Benchmark for Ce(H2PO2)3·H2O (P-1)

### Volume
| source | value | notes |
|---|---|---|
| r2SCAN+rVV10 | 11.25 Å³/atom | calculated |
| experiment | 11.68 Å³/atom | diffraction |